Simulation summary

Lu2TcO5 (C2/m)
functional: DFT-r2SCAN
density ρ: 8.69 g/cm3
cohesive energy: 6.72 eV atom⁻¹

RbBiHf2O6 (Pmc21)
functional: DFT-HSE06
calculated band-gap energy: 5.25 eV

VOF (P42/m)
functional: r2SCAN+U
magnetic moment per atom: 0.67 μ_B/atom

ZrAl4C4 (P-3m1), spin polarization neglected
functional: DFT-r2SCAN
formation energy from the elements: -0.39 eV atom⁻¹

YCr3B4S12 (R32)
functional: DFT-PBE
atomic volume: 18.4 Å^3/atom

AuAsF8 (P-1)
functional: r2SCAN+D4
atomic volume: 15.2 Å^3/atom

La2Ru2I (P-6m2)
functional: r2SCAN+rVV10
atomic volume: 28.7 Å^3/atom

ThNiPt2 (Pnma)
functional: DFT-r2SCAN
atomic volume: 17.9 Å^3/atom

Li2Tl2SnTe4 (Fmm2)
functional: GW (G0W0 from HSE06)
calculated band-gap energy: 1.57 eV

SrCaIn4P4 (P-3m1)
functional: HSEsol
atomic volume: 24.8 Å^3/atom

B-Nb2O5 (C2/c), no spin
functional: DFT-PBE
atomic volume: 12.5 Å^3/atom
measured: Nb2O5 (C2/c): volume 11.91 Å³/atom (diffraction)

MoSiSe3 (P-1)
functional: r2SCAN+rVV10
atomic volume: 22.5 Å^3/atom

K3Gd2Cu2Mo4O20 (P1)
functional: DFT-r2SCAN
remark: the magnetic order is undecided
magnetic moment per atom: 0.48 μ_B/atom

MnSbF8 (Cc)
functional: r2SCAN+U+rVV10
atomic volume: 16.7 Å^3/atom

KMn2Zn2As3 (R-3m)
functional: DFT-r2SCAN
density ρ: 4.79 g/cm3
energy above the lowest-energy combination of other phases: -16 meV/atom
cohesive energy: 2.85 eV atom⁻¹

Ba4CoO5 (P4/nmm)
functional: DFT-r2SCAN
formation energy from the elements: -2.44 eV atom⁻¹